{"formula": "K3NbO(AsO4)2", "sg": "Pnma", "xc": "r²SCANh", "remark": "without LO-TO splitting", "ω_max(Γ) [1/cm]": 987}
{"formula": "Ba2GeAs2", "sg": "P21/c", "xc": "DFT (r2SCAN)", "remark": "without LO-TO splitting", "ω_max(Γ) [1/cm]": 270}
{"formula": "ZnZrNb2O8 (zinc zirconium niobium oxide)", "sg": "C2/c", "xc": "hybrid DFT (HSE06)", "remark": "without LO-TO splitting", "ω_max(Γ) [1/cm]": 849}
{"formula": "Sn6SiO8", "sg": "F-43m", "xc": "r²SCANh", "remark": "without LO-TO splitting", "ω_max(Γ) [1/cm]": 841}
{"formula": "Al5As3S3", "sg": "Pmm2", "xc": "HSEsol", "remark": "without LO-TO splitting", "ω_max(Γ) [1/cm]": 525}
{"formula": "Zn4O(AsO4)2", "sg": "P21/c", "xc": "r²SCANh", "remark": "without LO-TO splitting", "ω_max(Γ) [1/cm]": 930}
{"formula": "zinc-blende MgSe", "sg": "F-43m", "xc": "r²SCANh", "remark": "without LO-TO splitting", "ω_max(Γ) [1/cm]": 273}
{"formula": "sanmartinite (ZnWO4)", "xc": "hybrid DFT (HSE06)", "remark": "without LO-TO splitting", "ω_max(Γ) [1/cm]": 927, "lab value": "highest zone-centre phonon = 906.9 cm⁻¹ (Raman scattering)"}
{"formula": "BiO2", "sg": "C2/c", "xc": "r²SCANh", "remark": "without LO-TO splitting", "ω_max(Γ) [1/cm]": 683}
{"formula": "Bi2TiO5 (bismuth titanium oxide)", "sg": "Cmc21", "xc": "r²SCANh", "remark": "without LO-TO splitting", "ω_max(Γ) [1/cm]": 887}
{"formula": "BaMgO2", "sg": "P3121", "xc": "DFT (r2SCAN)", "remark": "without LO-TO splitting", "ω_max(Γ) [1/cm]": 637}
{"formula": "Ca3BN3", "sg": "P4/mmm", "xc": "DFT (r2SCAN)", "remark": "without LO-TO splitting", "ω_max(Γ) [1/cm]": 1723}
{"formula": "Ga2V4O11 (gallium vanadium oxide)", "sg": "P-1", "xc": "r²SCAN+U", "remark": "without LO-TO splitting", "ω_max(Γ) [1/cm]": 890}
{"formula": "stannite Cu2CdSiTe4", "sg": "I-42m", "xc": "r²SCANh", "remark": "without LO-TO splitting", "ω_max(Γ) [1/cm]": 362}
{"formula": "orthorhombic perovskite SrZrO3", "sg": "Pnma", "xc": "hybrid DFT (HSE06)", "remark": "without LO-TO splitting", "ω_max(Γ) [1/cm]": 798}
{"formula": "Ge2VO6", "sg": "C2/c", "xc": "r²SCAN+U", "remark": "without LO-TO splitting", "ω_max(Γ) [1/cm]": 983}
{"formula": "SrAl2O4", "sg": "P21", "xc": "r²SCANh", "remark": "without LO-TO splitting", "ω_max(Γ) [1/cm]": 908}
{"formula": "BaCdGa4O8 (barium cadmium gallium oxide)", "sg": "Imm2", "xc": "r²SCANh", "remark": "without LO-TO splitting", "ω_max(Γ) [1/cm]": 786}
{"formula": "Sr3MgTa2O9 (strontium magnesium tantalum oxide)", "sg": "P-3m1", "xc": "DFT (r2SCAN)", "remark": "without LO-TO splitting", "ω_max(Γ) [1/cm]": 878}
{"formula": "Zn2Ti3O8 (zinc titanium oxide)", "sg": "P63mc", "xc": "r²SCANh", "remark": "without LO-TO splitting", "ω_max(Γ) [1/cm]": 747}
{"formula": "zircon-type LuPO4", "sg": "I41/amd", "xc": "HSEsol", "remark": "without LO-TO splitting", "ω_max(Γ) [1/cm]": 1100, "lab value": "highest zone-centre phonon = 1069 cm⁻¹ (single crystal, polarized micro-Raman at room temperature)"}
{"formula": "CaAl2O4 (calcium aluminum oxide)", "sg": "P21/m", "xc": "r²SCAN+rVV10", "remark": "without LO-TO splitting", "ω_max(Γ) [1/cm]": 767}
{"formula": "TlBiO3 (thallium bismuth oxide)", "sg": "R3c", "xc": "r²SCANh", "remark": "without LO-TO splitting", "ω_max(Γ) [1/cm]": 563}
{"formula": "GaSiO3", "sg": "I41/a", "xc": "r²SCAN0", "remark": "without LO-TO splitting", "ω_max(Γ) [1/cm]": 1203}
{"formula": "Lu2MoO6 (lutetium molybdenum oxide)", "sg": "P321", "xc": "r²SCANh", "remark": "without LO-TO splitting", "ω_max(Γ) [1/cm]": 815}
{"formula": "Sr3Ga2O6 (strontium gallium oxide)", "sg": "I4/mmm", "xc": "r²SCANh", "remark": "without LO-TO splitting", "ω_max(Γ) [1/cm]": 663}
{"formula": "Tl6TeS2", "sg": "P31m", "xc": "r²SCAN+rVV10", "remark": "without LO-TO splitting", "ω_max(Γ) [1/cm]": 183}
{"formula": "CaDy2S4 (calcium dysprosium sulfide)", "sg": "I-42d", "xc": "hybrid DFT (HSE06)", "remark": "without LO-TO splitting", "ω_max(Γ) [1/cm]": 316}
{"formula": "Sr2Ga2O5 (strontium gallium oxide)", "sg": "Pbca", "xc": "r²SCANh", "remark": "without LO-TO splitting", "ω_max(Γ) [1/cm]": 769}
{"formula": "Ba5W2N7 (barium tungsten nitride)", "sg": "P-1", "xc": "DFT (r2SCAN)", "remark": "without LO-TO splitting", "ω_max(Γ) [1/cm]": 878}
{"formula": "ZnHfO3 (zinc hafnium oxide)", "sg": "R-3", "xc": "PBE0", "remark": "without LO-TO splitting", "ω_max(Γ) [1/cm]": 674}
{"formula": "K6PbSe4 (potassium lead selenide)", "sg": "P63mc", "xc": "r²SCAN+rVV10", "remark": "without LO-TO splitting", "ω_max(Γ) [1/cm]": 165}